Simulation summary

Compound & Space group & Case & Functional & Remark & Result & measured \\
\hline
monoclinic Sc2Hf7N10 & C2/m & - & r²SCAN & - & E_form -1.96 eV atom⁻¹ & - \\
trigonal TiVMo & P3m1 & - & r²SCAN & - & G-modulus 60 GPa; Young's modulus E 161 GPa & - \\
monoclinic Nb3W2Si3C(10-1) slab & C2/m & - & r2SCAN+rVV10 & - & work function Φ 4.48 eV & - \\
orthorhombic CsCuZnHfS4 & Ama2 & - & r2SCAN+rVV10 & - & G-modulus 11 GPa; Young's modulus E 27 GPa & - \\
rhombohedral Ti3VO6(01-12) slab & R3 & - & r²SCAN & - & surface energy γ 1.32 J m⁻² & - \\
monoclinic Hf3Zr2TiC4N2 & P21/m & - & GGA-PBEsol & - & E_form -1.29 eV atom⁻¹ & - \\
NbZnAl2 & P4/mmm & (111) surface & r²SCAN & - & surface energy γ 1.26 J m⁻² & - \\
Mg2WMoN4 & Pm & - & r²SCAN & - & density ρ 8.02 g/cc; energy relative to competing phases 224 meV per atom; crystal binding energy relative to isolated atoms 5.37 eV atom⁻¹; total density of states (TDOS) at EF 0.21 per eV per atom & - \\
SrLa5W2O12Cl5 & P-1 & (1-20) surface & r2SCAN+rVV10 & - & surface energy γ 0.70 J m⁻² & - \\
orthorhombic HfZr2N4 & Cmcm & - & HSE & - & calculated band-gap energy 0.72 eV & - \\
Rb2TaNbO6 & P4mm & - & HSE & - & calculated band-gap energy 3.17 eV & - \\
triclinic Cu21W11Se4S40 & P1 & - & r²SCAN & - & volume per atom 22.7 A^3/atom & - \\
trigonal MoSeS & P-3m1 & - & HSE & - & calculated band-gap energy 1.29 eV & MoSeS (P3m1): optical gap 1.78 eV (film, 1 layer, 0 K, photoluminescence of the neutral exciton) \\
cubic LiBaSrOsO6 & F-43m & - & r²SCAN & - & maximum local magnetic moment 0.45 Bohr magnetons; μ0M 0.09 T; ferromagnetic stabilization energy relative to the lowest competing magnetic order 15 meV per magnetic atom & - \\
trigonal RbSn2As2 & P-3m1 & - & r2SCAN+rVV10 & - & E_form -0.33 eV atom⁻¹ & - \\
orthorhombic Pt3Si(151) slab & Cmcm & - & RPBE & - & Ead of O using RPBE 0.61 eV & - \\
orthorhombic Si3C3H4 & Imm2 & - & r²SCAN & - & net spin moment 0.00 Bohr magnetons per atom & - \\
monoclinic WRe & C2/m & - & r²SCAN & - & density ρ 19.98 g/cc; crystal binding energy relative to isolated atoms 7.67 eV atom⁻¹; total density of states (TDOS) at EF 0.537 per eV per atom & - \\
monoclinic NiFeTh3N5(100) slab & C2/m & - & r²SCAN & on (100), next to N and Th & r2SCAN H2(g) dissociative chemisorption barrier 0.2 eV; r2SCAN TS energy for H2 dissociation relative to the gas-phase molecule and clean surface 0.20 eV; r²SCAN co-adsorption energy of adjacent H2 fragments -0.27 eV & - \\
tetragonal ordered InAs0.25P0.75(101) slab & I-42m & - & r²SCAN & - & surface energy γ 0.87 J m⁻² & - \\
cubic Cs4AuI3 & Im-3m & - & r2SCAN+rVV10, without spin-orbit coupling, averaged at 300 K, over all directions & - & ⟨mh*⟩ 1.79 mₑ & - \\
Fe4SnSb & P-62m & - & r²SCAN & - & E_form 0.13 eV atom⁻¹ & - \\
Co5Ga4As2 & R-3m & - & r²SCAN & - & net spin moment 0.00 Bohr magnetons per atom & - \\
monoclinic La2TeO6 & P21 & - & r²SCAN & - & density ρ 5.98 g/cc; energy relative to competing phases 26 meV per atom & - \\